## Hf2Zr2C2SeS [P3m1], P3m1 order with 37% unlike pairs
GGA-PBEsol results
mean atomic volume: 15.2 Å³/atom

## cobalt zinc boride (Co3Zn2B2) [Cmmm, orthorhombic], non-spin-polarized
HSE results
mean atomic volume: 9.6 Å³/atom

## HfPd5Al4 [P4/mmm]
HSE03 results
mean atomic volume: 15.0 Å³/atom

## Ti-Co-Zn compound Ti2Co3Zn [P-3m1, trigonal]
SevenNet-0 (machine-learned potential) results
mean atomic volume: 12.6 Å³/atom

## barium palladium germanide (BaPd3Ge) [I4mm, tetragonal]
PET-MAD-S 1.6 (machine-learned potential) results
mean atomic volume: 20.6 Å³/atom

## Al3AsGa3N5 [Pmm2, orthorhombic]
r²SCAN results
mean atomic volume: 12.4 Å³/atom

## Fe-Co-Ni compound Fe4CoNi2 [Fmm2, orthorhombic]
GGA-PBEsol results
mean atomic volume: 10.9 Å³/atom

## Mg-Hf-Au-Ga compound Mg2HfAu2Ga2 [R-3m, rhombohedral]
GGA-PBEsol results
mean atomic volume: 18.3 Å³/atom

## calcium yttrium telluride (Ca3YTe4) [Cmmm, orthorhombic]
rMS-RPBEl results
mean atomic volume: 32.4 Å³/atom

## K3ScH2F4 [C2/m]
r²SCAN results
mean atomic volume: 17.7 Å³/atom

## C2H10BN [P21/c, monoclinic], at a pressure of 1.5 GPa
r²SCAN+D3(BJ) results
mean atomic volume: 7.2 Å³/atom

## LiNaO6SnTe [R3, rhombohedral]
r²SCAN results
mean atomic volume: 12.2 Å³/atom

## ordered Ta3W0.5Mo0.5 [I4/mmm, tetragonal], -0.5% equibiaxial strain in (110)
PET-OMAD-S (machine-learned potential) results
mean atomic volume: 17.0 Å³/atom

## cesium technetium fluoride (Cs2TcF6) [P-3m1, trigonal]
GGA-PBEsol results
mean atomic volume: 18.4 Å³/atom
experimental value: volume = 18.66 Å³/atom (200 K, diffraction)

## SnPtS4 [P-4m2], +3% uniaxial strain along [001]
r²SCAN results
mean atomic volume: 22.4 Å³/atom

## BiO6SbSr2 [R-3, rhombohedral], at a pressure of 4 GPa
PET-MAD-S 1.6 (machine-learned potential) results
mean atomic volume: 14.4 Å³/atom

## cubic MgO4Ti2
r²SCAN results
mean atomic volume: 10.9 Å³/atom

## MgLa4Ag2Zn [R-3m], +0.5% uniaxial strain along [0001]
HSE results
mean atomic volume: 28.9 Å³/atom

## C4H6Cl10Si4 [P-1, triclinic], at a pressure of 4 GPa
LDA results
mean atomic volume: 14.2 Å³/atom
experimental value: C4H6Cl10Si4 (P-1) at ambient pressure: volume = 18.94 Å³/atom (293 K, diffraction)

## strontium lanthanum tantalum oxide (Sr2LaTaO6) [R-3, rhombohedral]
MACE-MPA-0 (machine-learned potential) results
mean atomic volume: 15.6 Å³/atom

## La-Gd-Ni-Ga compound LaGdNi4Ga2 [P-6m2, hexagonal]
GGA-PBEsol results
mean atomic volume: 16.9 Å³/atom

## C2SiZr [P3m1, trigonal]
MACE-MPA-0 (machine-learned potential) results
mean atomic volume: 13.5 Å³/atom

## magnesium mercury beryllium telluride (MgHg2Be2Te5) [R3m, rhombohedral], at a pressure of 1 GPa
r²SCAN results
mean atomic volume: 29.2 Å³/atom

## Al2As2In3P3 [R3m, rhombohedral], at a pressure of 2 GPa
r²SCAN results
mean atomic volume: 23.9 Å³/atom

## barium strontium ruthenium oxide (BaSrRu2O6) [P63/mmc, hexagonal], at a pressure of 2 GPa
PET-OMAD-S (machine-learned potential) results
mean atomic volume: 12.6 Å³/atom

## ClGaSe [Pmmn, orthorhombic]
HSE06+D3 results
mean atomic volume: 22.7 Å³/atom

## As2Sb2VZr3 [P-6m2, hexagonal]
SevenNet-0 (machine-learned potential) results
mean atomic volume: 21.4 Å³/atom

## TiSn3S7Te [P3m1]
r²SCAN+rVV10 results
mean atomic volume: 23.3 Å³/atom

## Br4I2K2Te [C2/m, monoclinic], -3% equibiaxial strain in (010)
PET-MAD-S 1.6+D3(BJ) (machine-learned potential) results
mean atomic volume: 35.1 Å³/atom

## aluminum silicide (Al6Si5) [R-3c, rhombohedral], at a pressure of 20 GPa
GGA-PBEsol results
mean atomic volume: 15.9 Å³/atom

## delafossite CuLaO2, -1.5% equibiaxial strain in (11-20)
GGA-PBEsol results
mean atomic volume: 17.4 Å³/atom
experimental value: unstrained CuLaO2 (R-3m): volume = 18.10 Å³/atom (diffraction)

## C5H16N2O10P2 [P-1, triclinic], at a pressure of 0.5 GPa
rVV10 results
mean atomic volume: 8.5 Å³/atom
experimental value: C5H16N2O10P2 (P-1) at ambient pressure: volume = 8.76 Å³/atom (193 K, diffraction)